DFT-PBEsol predicts that FePtNi2 [Pmma] (under biaxial strain of +3% in the (100) plane) has a distance from platinum to the furthest atom in its first coordination sphere of 2.659 Å and a strain perpendicular to the (100) plane of -1.926 %.

PET-MAD-S 1.6+D3(BJ) (machine-learned potential) gives BaMoS4 [I4_1/a] (ε_[001] = -2%, uniaxial) an atomic volume of 27.6 A^3/atom.

DFT-PBE predicts that NaAuO [P4/mmm] has a calculated bandgap energy of 0.00 eV.

DFT (LDA) gives potassium hexachlorostannate [Fm-3m] a formation energy from the elements of -1.65 eV per atom. When it is measured, the formation enthalpy is -1518 kJ/mol (single crystal, 298 K).

revTPSS predicts that WC-type NbN [P-6m2] has a density of states at the Fermi energy of 0.098 states/eV per atom.

MS2 predicts that SbNbBi2Br2 [P-6m2] (at the lattice parameters of SbNbBi2I2) has an electronic density of states near the Fermi level (within about 0.2 eV) of 0.705 states/eV per atom.

DFT-PBE gives KNbSe3 [R3m] (remark: without LO-TO splitting) a maximum zone-center phonon frequency (no LO-TO splitting) of 261 cm-1.

SevenNet-0+D3(BJ) (machine-learned potential) gives Lu4InNbO10 [Cc] a wavenumber of the lowest-lying optical phonon at the Brillouin zone centre (negative if imaginary) of 36.82 cm-1.

MEAM (force field) gives Mn3Fe5 [Im-3m] a wavenumber of the lowest-lying optical phonon at the Brillouin zone centre (negative if imaginary) of 99.73 cm-1.

MS2 predicts that AlB3N3P [Imm2] has an electron band mass of 0.53 m0.

SevenNet-l3i5+D3(BJ) (machine-learned potential) predicts that In4TeSeS2 [P3m1] (remark: without LO-TO splitting) has a maximum zone-center phonon frequency (no LO-TO splitting) of 258 cm-1.

RPBE predicts that Zr3O [P6_322] (remark: doubtful: it includes the strain energy of another functional's geometry) has a formation energy from the elements of -1.31 eV per atom.

HSE06@PBE gives a sheet of In2GaSe2S (-1.5% uniaxial strain along a shortest lattice vector) an ionization potential (IP) of 6.42 eV.

DFT (r2SCAN) predicts that SnSi7 [P3m1] (+2% biaxial strain in the (0001) plane) has an atomic volume of 22.4 A^3/atom.

DFT (r2SCAN) gives LuYIn2O6 [P3m1] (at 9 GPa) an atomic volume of 12.1 A^3/atom.

revPBE predicts that NaBaTiBiO6 [F-43m] (remark: doubtful: it includes the strain energy of another functional's geometry) has a formation energy from the elements of -1.96 eV per atom.

HSE06@PBE predicts that Na5LiS6 [Amm2] (under biaxial strain of -0.75% in the (001) plane) has a calculated bandgap energy of 1.71 eV.

DFT-PBE predicts that Mn3AlC [Pm-3m] has a unit cell dimension a of 3.800 Å, a density ρ of 6.168 g/cc, a mean nearest-neighbor separation of 2.057 Å, a distance from aluminum to the closest atom in its first coordination shell of 2.687 Å and a distance from aluminum to the furthest atom in its first coordination sphere of 2.687 Å. Experiment gives Mn3AlC (Pm-3m) a = 3.869 Å (powder, X-ray diffraction).

r2SCAN+rVV10 gives TaWTe4 [P-6m2] an electronic density of states near the Fermi level (within about 0.2 eV) of 0.480 states/eV per atom.

MACE-MPA-0 (machine-learned potential) gives Ta4WS8 [P-3m1] (remark: doubtful: it includes the strain energy of another functional's geometry) a formation energy from the elements of -0.86 eV per atom.

DFT (LDA) predicts that MnP-type nickel monosilicide has an atomic volume of 11.6 A^3/atom. When NiSi (Pnma) is measured, the volume is 12.15 Å³/atom (diffraction).

SevenNet-0 (machine-learned potential) predicts that cubic SrHfO3 [Pm-3m] (remark: without LO-TO splitting) has a maximum zone-center phonon frequency (no LO-TO splitting) of 553 cm-1.

RPBE gives bcc iron (at 6 GPa) a net magnetization of 2.21 μ_B/atom. Experiment gives Fe (Im-3m) at ambient pressure a saturation moment per atom of 2.22 μB (ground state).

hybrid DFT (HSE06) predicts that AlB5N6 [P-62m] has a calculated bandgap energy of 4.72 eV.